Simulation summary

HSE06 predicts that rhombohedral Pb5S2Se2Te [R3m, no. 160] (ε = +2% along [0001], all other strain components zero) (remark: without LO-TO splitting) has a highest Γ-point phonon frequency of 220 cm⁻¹.
PBEsol predicts that In4SbPBi2 [I-4] (+3% biaxial strain in the (001) plane) (remark: without LO-TO splitting) has a highest Γ-point phonon frequency of 273 cm⁻¹.
SG4 gives monoclinic ordered In0.5Al0.5Se [C2/c, no. 15] (remark: without LO-TO splitting) a highest Γ-point phonon frequency of 398 cm⁻¹.
PBEsol gives tetragonal AuCl [I4_1/amd, no. 141] (+3% (001) biaxial strain) (remark: without LO-TO splitting) a highest Γ-point phonon frequency of 340 cm⁻¹.
PBEsol predicts that ZnGaAl [F-43m] (remark: without LO-TO splitting) has a highest Γ-point phonon frequency of 230 cm⁻¹.
PBEsol gives monoclinic Bi2S3 [P2_1/m, no. 11] (same cell size and shape as Bi2Se3) (remark: without LO-TO splitting) a highest Γ-point phonon frequency of 259 cm⁻¹.
GFN1-xTB (tight binding) gives In5P4Sb [Cm] (+3% uniaxial strain along [100]) (remark: without LO-TO splitting) a highest Γ-point phonon frequency of 332 cm⁻¹.
vdW-DF3-opt1 gives Te [P3121] (+3% shear strain between [0001] and [1-100]) (remark: doubtful: it relaxed to a cell whose proportions differ from the given one's by over 8%; without LO-TO splitting) a highest Γ-point phonon frequency of 127 cm⁻¹. As measured, unstrained Te (P3221) has a highest zone-centre phonon of 142 cm⁻¹ (Raman).
PBEsol gives orthorhombic Mg2Cd3SSe4 [Imm2, no. 44] (remark: without LO-TO splitting) a highest Γ-point phonon frequency of 302 cm⁻¹.
PET-MAD-S 1.6+D3(BJ) (machine-learned potential) gives tetragonal Ga3BAs4 [P-4m2, no. 115] (same cell size and shape as Ga3BP4) (remark: without LO-TO splitting) a highest Γ-point phonon frequency of 649 cm⁻¹.
r2SCAN+rVV10 gives Hf2WSe2Te4 [P3m1] (remark: without LO-TO splitting) a highest Γ-point phonon frequency of 229 cm⁻¹.
PET-MAD-S 1.6+D3(BJ) (machine-learned potential) predicts that trigonal Al6PAs5 [P3m1, no. 156] (remark: without LO-TO splitting) has a highest Γ-point phonon frequency of 447 cm⁻¹.
HSE06+D3(BJ) predicts that monoclinic TaNb2S6H3 [Cm, no. 8] (remark: without LO-TO splitting) has a highest Γ-point phonon frequency of 1562 cm⁻¹.
LDA gives rhombohedral KZn2BO3Cl2 [R32, no. 155] (+1.5% (0001) biaxial strain) (remark: without LO-TO splitting) a highest Γ-point phonon frequency of 1254 cm⁻¹.
PBEsol predicts that tetragonal TaVIr6Al4 [I4/mmm, no. 139] (ε = +2.4% along [001], all other strain components zero) (remark: without LO-TO splitting) has a highest Γ-point phonon frequency of 379 cm⁻¹.
HSE06 predicts that cubic TlPN2 [Fd-3m, no. 227] (same cell size and shape as CsPN2) (remark: without LO-TO splitting) has a highest Γ-point phonon frequency of 1210 cm⁻¹.
r2SCAN gives Sn3GeSi [R3m] (+1.8% shear strain between [1-100] and [0001]) (remark: without LO-TO splitting) a highest Γ-point phonon frequency of 360 cm⁻¹.
PBEsol gives tetragonal Fe3GaAl2 [P4/mmm, no. 123] (-1.2% (001) biaxial strain) (remark: without LO-TO splitting) a highest Γ-point phonon frequency of 351 cm⁻¹.
PET-OMat-S (machine-learned potential) predicts that tetragonal BeOsPb [I4mm, no. 107] (remark: without LO-TO splitting) has a highest Γ-point phonon frequency of 449 cm⁻¹.
MACE-MPA-0 (machine-learned potential) predicts that rhombohedral BSiPN4 [R3, no. 146] (remark: without LO-TO splitting) has a highest Γ-point phonon frequency of 1038 cm⁻¹.
PBEsol predicts that Al2S3 [I41md] (remark: without LO-TO splitting) has a highest Γ-point phonon frequency of 534 cm⁻¹.
PBEsol predicts that tetragonal KSrHf2O6 [P4/mmm, no. 123] (remark: without LO-TO splitting) has a highest Γ-point phonon frequency of 775 cm⁻¹.
WC gives tetragonal Sr2CaInN [P4/mmm, no. 123] (remark: without LO-TO splitting) a highest Γ-point phonon frequency of 289 cm⁻¹.
HSE06 predicts that hexagonal CdTi5 [P-6m2, no. 187] (under 10 GPa) (remark: without LO-TO splitting) has a highest Γ-point phonon frequency of 312 cm⁻¹.
PET-OMAD-S (machine-learned potential) predicts that rhombohedral Be6ZnS2Se5 [R3m, no. 160] (remark: without LO-TO splitting) has a highest Γ-point phonon frequency of 608 cm⁻¹.
PBEsol predicts that VPt3 [Pm-3m] (+3% uniaxial strain along [001], other dimensions held) (remark: without LO-TO splitting) has a highest Γ-point phonon frequency of 175 cm⁻¹.
r2SCAN gives VMn3Ge2C2 [P3m1] (remark: without LO-TO splitting) a highest Γ-point phonon frequency of 634 cm⁻¹.
r2SCAN gives monoclinic Na2Hf2O5 [C2/m, no. 12] (+0.75% strain applied along the [100] axis) (remark: without LO-TO splitting) a highest Γ-point phonon frequency of 813 cm⁻¹.
EAM (force field) predicts that Pd2Cu [I4/mmm] (remark: without LO-TO splitting) has a highest Γ-point phonon frequency of 208 cm⁻¹.
r2SCAN predicts that tetragonal Nb2Pt [I4/mcm, no. 140] (-0.8% (001) biaxial strain) (remark: without LO-TO splitting) has a highest Γ-point phonon frequency of 262 cm⁻¹.
PET-MAD-S 1.6 (machine-learned potential) predicts that tetragonal BaMoN2 [P4/nmm, no. 129] (remark: without LO-TO splitting) has a highest Γ-point phonon frequency of 776 cm⁻¹.
PBEsol predicts that monoclinic Cu2CdPbS2Se2 [C2, no. 5] (remark: without LO-TO splitting) has a highest Γ-point phonon frequency of 287 cm⁻¹.